DFT-PBE gives a (110) slab of zinc blende AlP (15.6 Å thick film) a γ_surf of 0.90 J/m2. DFT-PBE gives a (100) slab of YNbO₄ (space group P2₁) (10.4 Å thick film) a ⟨d_NN⟩ of 1.989 Å, a slab thickness between the outermost nuclei of 9.665 Å and a shortest interatomic distance of 1.812 Å. r²SCAN+SOC gives a (100) slab of Hf₂Zr₃N₅ (space group C2/m) (13.9 Å thick film) an electronic density of states near the Fermi level (within about 0.2 eV) of 0.290 states/eV per atom. BLYP gives a (001) slab of delta′-Ti₂N (space group I4₁/amd) (11.1 Å thick film) an E_vac − E_F of 3.21 eV. DFT-r2SCAN predicts that Cu_Ni in NiO (space group R3̄m) (1-in-14 replacement) has a calculated largest energy gap near the Fermi level of 1.389 eV and a calculated energy separation between the highest filled and lowest empty states of 0.000 eV. When undoped NiO (R-3m) is measured, the band gap is 4.0 eV (powder, O K-edge x-ray emission and absorption). DFT-PBE predicts that SnGeSi₄O₁₂ (space group C2) has an E_f of -2.33 eV per atom. DFT-PBE gives V_Zn⁰ in CdZnSSe (space group Pmm2) (32-atom supercell, referenced to the pure elements) an E_form of 3.56 eV. DFT-PBE gives PtAu₅ (space group C2/m) a unit-cell parameter a of 14.94 Å, a lattice parameter b of 2.972 Å, a c lattice constant of 4.990 Å, a volumetric mass density of 18.66 g/cm^3, a ⟨d_NN⟩ of 2.887 Å and a conventional unit cell angle β of 108.7 deg. DFT-r2SCAN predicts that Fe_In (next to 1 As and 3 P) in In₂AsP (space group P3m1) (1-in-18 replacement) has a net spin magnetic moment per cell of 5.003 Bohr magnetons and a max. atomic spin moment m_s of 3.607 Bohr magnetons. PBE+D3 predicts that a (110) film of ZnSe (about 10 Å thick, with S for the outermost Se) has a calculated electronic band gap of 1.95 eV. DFT-PBE gives IrPt₂ (space group Immm) an E_f of 0.09 eV per atom. rev-vdW-DF2 predicts that a sheet of HfZr2TiSe8 (space group P2/m) (1 layer) has a conduction band minimum below the vacuum level of 5.47 eV.